With r²SCAN, we obtain for In at the Ga position in monoclinic CsGaSe₂ (C2/c) (site fraction 1/8) a substitution energy of 0.24 eV.
Calculations on the (010) surface of Pb5SnS6 (C2/m) (18.7 Å film) with vdW-DF3-opt1 (remark: doubtful: it includes the strain energy of another functional's geometry) yield a surface energy of 0.58 J/m2.
With HSE06, we obtain for CrMoPt6 (P-6m2) a theoretical band gap of 0.00 eV.
Calculations on HfSc2Pt2Ag3 (Amm2) with r2SCAN+rVV10 yield a density of states within about 0.4 eV of the Fermi level of 0.538 states/eV per atom.
With GGA-PBEsol, we obtain for the (100) facet of tetragonal CoGaMn (I4mm) (7.4 Å thick) a density of states within about 0.2 eV of the Fermi level of 0.736 states/eV per atom, a spin polarisation near the Fermi level of -19.90 % and a largest spin moment on one atom of 3.668 μB.
With LDA, we obtain for the (100) facet of TlSe-type In₀.₅Ga₀.₅Se (I4/mcm) (8.1 Å thick) a surface energy of 0.23 J/m2.
With BEEF-vdW, we obtain for the (100) surface of Ir3Co (Imm2) (5.4 Å film) a density of states within about 0.2 eV of the Fermi level of 1.603 states/eV per atom, a spin polarisation near the Fermi level of -11.93 % and a largest spin moment on one atom of 1.778 μB.
With HSE06, we obtain for the (101) surface of V8Pt (I4/mmm) (8.6 Å film) (remark: doubtful: it includes the strain energy of another functional's geometry) a surface energy of 2.82 J/m2.
With HISS, we obtain for wolframite-type magnesium molybdate a theoretical widest gap near the Fermi level of 4.883 eV and a theoretical gap between filled and empty levels of 4.883 eV. Experimentally, MgMoO4 (C2/m) has a band gap of 4.97 eV (single crystal, optical absorption edge).
Calculations on a sheet of PbO (P63mc) (2 layers) with rVV10 (remark: doubtful) yield a hole mass (harmonic mean over directions) of 2.926 m_e.
With HSE06, we obtain for triclinic Au₈Ca₂Sn (P1̄) a density of states within about 0.4 eV of the Fermi level of 0.282 states/eV per atom.
With HISS, we obtain for the (112̄0) facet of rhombohedral AlS₂Sn (R3̄m) (5.2 Å thick) (remark: doubtful: it includes the strain energy of another functional's geometry) a surface energy of 0.66 J/m2.
Calculations on trigonal Mo₃S₃Se₅V (P3m1) with r2SCAN+D3(BJ) yield a lattice constant a of 3.256 Å and a lattice constant c of 25.29 Å.
With HSE06, we obtain for Ta at the Nb position (site 1 of 2) in orthorhombic C₄HfNb₃ (Cmmm) (site fraction 1/12) a density of states within about 0.4 eV of the Fermi level of 0.269 states/eV per atom.
Calculations on Cu at the Pt position (next to 4 Co and 8 Fe) in monoclinic CoFe₄Pt₃ (C2/m) (site fraction 1/12) with r²SCAN (remark: doubtful: the cells may differ in a second way, such as a distortion that only some of them made, so their differences needn't come from the stated change) yield a lattice constant a of 5.468 Å, a lattice constant b of 5.481 Å, a lattice constant c of 7.570 Å, a mean distance from the doped site to its 12 nearest neighbours of 2.603 Å and a change in volume per atom of -0.950 %.
Calculations on a 2D sheet of monoclinic S₄Se₂Sn₂Ta (C2/m) (thickness 1 layer) with r2SCAN+D3(BJ) yield a cleavage energy of 0.31 J/m2.